[DFT (PBEsol)] GaIn4AsSb4 [Imm2, #44], ε_biax = -2.4% in the (001) plane: lowest Γ-point phonon frequency excluding acoustic modes (imaginary reported as negative) = 29.90 cm-1
[DFT (PBEsol)] Na2In2Se3Te [C2]: effective mass of electrons = 0.19 m_e
[LC-ωPBE] HfSnO4 [I41/a]: mean atomic volume = 11.0 Å³ per atom
[PET-OMAD-S (machine-learned potential)] W2SiGe [P2/m] (remark: without LO-TO splitting): highest-frequency Γ mode without LO–TO splitting = 380 cm-1
[DFT (PBEsol)] ilmenite-type NaNbO3 [R-3], +2% biaxial strain in the (0001) plane, other dimensions held: calculated bandgap energy = 4.01 eV [experiment: unstrained NaNbO3 (Pbcm): band gap 3.78 eV (295 K, spectroscopic ellipsometry)]
[hybrid DFT (HSE06)] Mo5S2Se6Te2 [P3m1, #156] (remark: doubtful: it includes the strain energy of another functional's geometry): formation energy from the elements = -0.37 eV/atom
[HISS] V2AlC MAX phase [P63/mmc], +4.5% uniaxial strain along [1-100]: calculated bandgap energy = 0.00 eV [experiment: unstrained V2AlC (MAX phase, P63/mmc): band gap 0 eV (a metal, no gap)]
[DFT (PBEsol)] Bi2Au2K3Cs [Pm, #6]: effective mass of electrons = 0.26 m_e